Simulation summary

Y2LaInO in P4/mmm
functional: r2SCAN+D3(BJ)-ATM
formation energy: -1.58 eV/atom

Sc4AuGa3 in P4/mmm
functional: BEEF-vdW
remark: doubtful: it includes the strain energy of another functional's geometry
formation energy: -0.61 eV/atom

RbCd4P2As in P4/mmm
functional: AM05
formation energy: -0.16 eV/atom

AgCu2Cl4 in I-4
functional: PET-OMat-S (machine-learned potential)
formation energy: -0.65 eV/atom

TiCo3Al2 in P4/mmm
functional: LDA
remark: doubtful: it includes the strain energy of another functional's geometry
formation energy: -0.57 eV/atom

Ba2Mg3Al in R-3m
functional: r2SCAN
formation energy: -0.11 eV/atom

Cd3Al2GaSb3Te3 in Cm
functional: PBEsol
formation energy: -0.23 eV/atom

Na2FeO2 in P-3m1
functional: PBEsol
remark: not the ground state
formation energy: -1.08 eV/atom

Mo2WN6 in C222
functional: r2SCAN
formation energy: -0.17 eV/atom

CsAuF5 in C2/m
functional: PBEsol
remark: doubtful
formation energy: -1.64 eV/atom

Ga3PSb2 in P3m1
functional: r2SCAN
formation energy: -0.25 eV/atom

La2HfZrO7 in Cm
functional: MACE-MPA-0 (machine-learned potential)
formation energy: -3.60 eV/atom

Sr2ZnO3 in Pnma
functional: PBEsol
formation energy: -2.38 eV/atom

Ti3NbAl4 in C2
functional: HSE06
remark: doubtful: it includes the strain energy of another functional's geometry
formation energy: -0.36 eV/atom

ordered CdSnSe0.5Te1.5 in R3m
functional: rev-vdW-DF2
formation energy: -0.39 eV/atom

InAlSe3 in Cc
functional: PET-OMat-S (machine-learned potential)
formation energy: -0.69 eV/atom

Ti4NbC4 in I4/m
functional: MACE-MPA-0 (machine-learned potential)
formation energy: -0.80 eV/atom

CsRbKP in F-43m
functional: r2SCAN
formation energy: -0.29 eV/atom

BaCa8AsP5 in P1
functional: r2SCAN
formation energy: -1.32 eV/atom

silicon(IV) oxide in Cc
functional: HSE06
remark: doubtful: it includes the strain energy of another functional's geometry
formation energy: -2.98 eV/atom
observed: formation enthalpy -907.4 kJ/mol (298.15 K, assessed thermochemical data)

PdAuCu in I4mm
functional: LAK
remark: doubtful: it relaxed to a cell whose proportions differ from the given one's by over 8%
formation energy: -0.13 eV/atom

PbCd3Se2Te2 in Cm
functional: PBEsol
formation energy: -0.38 eV/atom

Gd3RbK2S6 in C2/m
functional: PBEsol
formation energy: -1.92 eV/atom

Nb4InB2P in P-6m2
functional: r2SCAN+D3(BJ)+SOC
formation energy: -0.72 eV/atom